{"compound": "(11-20)-oriented wurtzite CdTe surface", "system": "4.6 Å thick", "method": "revPBE+D3(BJ)", "electron affinity [eV]": 2.83, "experiment": "CdTe (zinc blende, F-43m): electron affinity = 4.28 eV (300 K)"}
{"compound": "cubic Cd3Te4Zn", "space_group": "P-43m, No. 215", "system": "V_Te^× defect, 32-atom host supercell", "method": "HSE06@PBE", "computed widest gap near the Fermi level [eV]": 1.896, "computed gap between filled and empty levels [eV]": 1.896}
{"compound": "hexagonal CuIr", "space_group": "P-6m2, No. 187", "system": "V_Cu^× defect, 36-atom host supercell", "method": "DFT-PBEsol", "mean outward shift of the defect site's first shell of neighbours [Å]": -0.026, "largest shift of a host atom [Å]": 0.036}
{"compound": "(11-20)-oriented rhombohedral As2Ga2In3P3 surface", "space_group": "R3m, No. 160", "system": "8.2 Å thick", "method": "PBE+D3(BJ)", "ionization potential [eV]": 5.10}
{"compound": "Ti2Pd3Si2", "space_group": "R3m", "method": "revPBE", "density of states within about 0.4 eV of the Fermi level [states/eV per atom]": 0.451}
{"compound": "hexagonal GaInS2", "space_group": "P-6m2, No. 187", "system": "V_S^× defect (next to 3 In), pure-element reservoirs, 32-atom supercell", "method": "r2SCAN+D3(BJ)", "remark": "doubtful: it includes the strain energy of another functional's geometry", "formation energy [eV]": 2.36}
{"compound": "tetragonal O2Os", "space_group": "P42/mnm, No. 136", "method": "DFT-PBEsol", "density of states within about 0.4 eV of the Fermi level [states/eV per atom]": 0.557}
{"compound": "monoclinic In2Te4Zn", "space_group": "C2, No. 5", "method": "PET-MAD-S 1.6 (machine-learned potential)", "volume [Å³/atom]": 34.2}
{"compound": "rhombohedral MgO6Sn2Zn", "space_group": "R3, No. 146", "method": "RPBE", "formation energy [eV/atom]": -1.66}
{"compound": "orthorhombic AsGa2InP2", "space_group": "Imm2, No. 44", "system": "Sn_As defect, 1 of 5 replaced", "method": "MACE-MPA-0 (machine-learned potential)", "substitution energy [eV]": 1.16}
{"compound": "tetragonal LaLuNa2O4", "space_group": "I-4m2, No. 119", "method": "RPBE", "transverse speed of sound in a polycrystal [km/s]": 2.830, "elastic Debye temperature [K]": 378.8}
{"compound": "orthorhombic HfO4Si", "space_group": "Cmmm, No. 65", "method": "DFT-PBE", "volume [Å³/atom]": 10.4, "experiment": "HfO4Si (I41/amd): volume = 10.73 Å³/atom (diffraction)"}
{"compound": "Au3CuSn4", "space_group": "P2/m", "system": "Ga substituting for Au (site 1 of 3), 16.7% Ga", "method": "DFT (r2SCAN)", "remark": "doubtful: the k-mesh, or the interpolation on it, may be too coarse", "density of states within about 0.4 eV of the Fermi level [states/eV per atom]": 0.353}
{"compound": "orthorhombic BaCa5LiN2Na", "space_group": "Amm2, No. 38", "method": "PBE+D3(BJ)", "density of states within about 0.4 eV of the Fermi level [states/eV per atom]": 0.602}
{"compound": "Cd5S3Se2", "space_group": "R-3m", "system": "(11-20) surface, 5.9 Å film", "method": "r2SCAN+D4", "remark": "doubtful: it includes the strain energy of another functional's geometry", "surface energy [J/m2]": 0.93}
{"compound": "Si7Ge", "space_group": "P-43m", "method": "GFN1-xTB (tight binding)", "shear modulus (Hill average) [GPa]": 44.68, "Young's modulus (Hill average) [GPa]": 113.4, "energy of mixing from Si and Ge in the Fd-3m structure [meV/atom]": -53.68, "Poisson's ratio (Hill average)": 0.269, "Vickers hardness (empirical estimate) [GPa]": 6.746, "longitudinal speed of sound in a polycrystal [km/s]": 7.513}
{"compound": "Ti2SeS", "space_group": "Pmm2", "system": "under +1.2% of biaxial strain in the (010) plane ({11-20} on the underlying hexagonal axes)", "method": "DFT (LDA)", "density of states within about 0.4 eV of the Fermi level [states/eV per atom]": 0.360}
{"compound": "LiZnPTe2Se2", "space_group": "C2", "method": "DFT-PBEsol", "electron effective mass [m_e]": 0.67}
{"compound": "monoclinic As2Ge3P4Si3", "space_group": "Cm, No. 8", "method": "r2SCAN+D3(BJ)", "computed smallest direct gap [eV]": 0.729}
{"compound": "MgZnSiO4", "space_group": "I212121", "system": "neutral Zn vacancy, 28-atom cell", "method": "PBE+D3", "net spin moment of the cell [μB]": 2, "largest spin moment on one atom [μB]": 0.315}
{"compound": "tetragonal Bi2K", "space_group": "I41/amd, No. 141", "system": "Sr_K defect, +3.6% biaxial strain in the (001) plane, 1/8 doping", "method": "RPBE", "remark": "doubtful: it includes the strain energy of another functional's geometry", "substitution energy [eV]": -0.38}
{"compound": "MoGeSi", "space_group": "I4mm", "system": "(100) surface, 8.2 Å film", "method": "DFT (LDA)", "density of states within about 0.2 eV of the Fermi level [states/eV per atom]": 0.662}
{"compound": "t-O2Zr", "system": "Cl_O defect, 1 of 16 replaced", "method": "DFT-PBEsol", "substitution energy [eV]": 6.42}
{"compound": "rhombohedral AuCu3", "space_group": "R-3m, No. 166", "method": "EAM (force field)", "volume [Å³/atom]": 12.9, "experiment": "AuCu3 (Pm-3m): volume = 13.08 Å³/atom (diffraction)"}
{"compound": "orthorhombic SiTi", "space_group": "Cmmm, No. 65", "system": "V_Si^× defect, 32-atom host supercell, Ti-rich regime", "method": "DFT (r2SCAN)", "formation energy [eV]": 0.88}
{"compound": "cubic Cd3O4Zn", "space_group": "Pm-3m, No. 221", "method": "MACE-MPA-0 (machine-learned potential)", "bulk modulus [GPa]": 131}
{"compound": "Cu2FeGeS4", "space_group": "Fmm2", "system": "In substituting for Fe, 1 in 4", "method": "DFT-PBE", "substitution energy [eV]": 0.03}
{"compound": "NiCu", "space_group": "Pm-3m", "method": "PET-OMat-S (machine-learned potential)", "volume [Å³/atom]": 11.2}
{"compound": "trigonal Si7Sn", "space_group": "P3m1, No. 156", "system": "As_Si defect (site 1 of 7), 1 of 28 replaced", "method": "DFT-PBE", "density of states within about 0.4 eV of the Fermi level [states/eV per atom]": 0.145}
{"compound": "(10-10)-oriented trigonal SeSn3Te2 surface", "space_group": "P-3m1, No. 164", "system": "15.1 Å thick", "method": "DFT (r2SCAN)", "remark": "doubtful: it includes the strain energy of another functional's geometry", "surface energy [J/m2]": 0.26}
{"compound": "orthorhombic NbO8V3", "space_group": "Cmmm, No. 65", "system": "v_V^× defect (site 2 of 2), 24-atom host supercell", "method": "DFT-PBE", "density of states within about 0.4 eV of the Fermi level [states/eV per atom]": 0.324, "spin polarisation near the Fermi level [%]": 65.13, "net spin moment of the cell [μB]": 2.848, "largest spin moment on one atom [μB]": 0.528}
{"compound": "cubic Laves phase Au2Bi", "system": "Au_Bi^× defect, 24-atom host supercell, Bi-rich regime", "method": "DFT-PBE", "remark": "doubtful", "formation energy [eV]": 0.96}